BEEF-vdW predicts that InAlAsSb in Pmm2 (uniaxially strained by +2.4% along [010]) has a volume of 30.4 Å³ per atom.
DFT (PBEsol) gives CaIrRuSi$_{2}$ in I$\bar{4}$m2 (in the unit cell of CaIrRuGe$_{2}$) a lowest optical phonon at the zone centre (negative if imaginary) of 146.2 cm⁻¹.
r2SCAN meta-GGA predicts that GaAl$_{6}$Sb$_{4}$As$_{3}$ in R3m has a hole mass (harmonic mean over directions) of 0.227 m_e.
rSCAN predicts that Ti$_{4}$SiC$_{2}$S in P$\bar{6}$m2 has a volume of 12.7 Å³ per atom.
Experimentally, GaP (cubic, F-43m) has a static permittivity of 11.11. r2SCAN meta-GGA gives wurtzite gallium(III) phosphide in P6$_{3}$mc a static permittivity of 11.1.
r2SCAN meta-GGA predicts that MgTiPtZn in F-43m has a resistivity at 300 K of 64.4 μΩ cm.
WC predicts that Hf$_{2}$SnVO$_{8}$ in Cmm2 has a largest spin moment on one atom of 0.966 μB.
DFT (PBEsol) predicts that V2WC2 in R3m has a density of states within about 0.2 eV of the Fermi level of 0.661 states/eV per atom, a shear modulus (Hill average) of 147.8 GPa, a Young's modulus (Hill average) of 380.3 GPa, an elastic constant C11 of 517.8 GPa, an elastic constant C12 of 136.6 GPa and an elastic constant C13 of 225.4 GPa.
PET-OMat-S (machine-learned potential) gives TiWPtAl$_{5}$ in Pmm2 a bulk modulus of 137 GPa.
DFT (PBEsol) predicts that PdAg in Fd$\bar{3}$m has a resistivity at 300 K of 3.6 μΩ cm.
MACE-MPA-0+D3(BJ) (machine-learned potential) gives In$_{2}$SnTeO$_{8}$ in Cmmm (pressurized to 4 GPa) a volume of 12.4 Å³ per atom.
DFT (PBEsol) gives PZO in Cm a calculated band gap of 2.52 eV.
Measurements on PtSn2 (Fm-3m) find a volume of 22.25 Å³/atom (diffraction). HISS+SOC predicts that fluorite-type PtSn$_{2}$ has a volume of 22.0 Å³ per atom.
MS1 predicts that Al$_{4}$La in I4/mmm has a density of states within about 0.2 eV of the Fermi level of 0.488 states/eV per atom.
DFT-LDA predicts that Ti$_{2}$NiAg in Fm$\bar{3}$m (in the unit cell of Sc$_{2}$NiAg) has a net moment of 0.00 μB per atom.
r2SCAN+D3(BJ)-ATM gives ordered Sr$_{0.5}$Ca$_{0.5}$O in I4$_{1}$/amd (uniaxial [110] strain of +3%, laterally clamped) (remark: without LO-TO splitting) a top optical phonon of 360 cm⁻¹.
PET-MAD-S 1.6 (machine-learned potential) gives In4P3Sb in R3m an energy of formation of -0.30 eV per atom.
As measured, TiTe2 (P-3m1) has a volume of 26.76 Å³/atom (diffraction). r2SCAN+D3(BJ)-ATM gives 1T-titanium ditelluride a volume of 27.2 Å³ per atom.
DFT (PBEsol) predicts that La$_{8}$AgAuAl$_{2}$ in I4/mmm has a volume of 28.1 Å³ per atom.
DFT-LDA gives Si$_{7}$C$_{5}$ in P31m a static permittivity of 12.4.
DFT (PBEsol) gives In$_{2}$B$_{2}$P$_{3}$Sb in R3m an elastic Debye temperature of 363.9 K.
HSE06 hybrid DFT predicts that Mo$_{2}$CSi in P6$_{3}$/mmc has a density of states within about 0.2 eV of the Fermi level of 0.449 states/eV per atom.
MS1 gives AuSn in R$\bar{3}$m a density of states within about 0.2 eV of the Fermi level of 0.414 states/eV per atom, a mean Fermi velocity of 13.96 10⁵ m/s and an energy relative to the P63/mmc structure of 80.11 meV/atom.
PET-MAD-S 1.6+D3(BJ) (machine-learned potential) gives ordered Cd$_{0.6}$Mg$_{0.4}$Te in R3m an energy of formation of -0.75 eV per atom.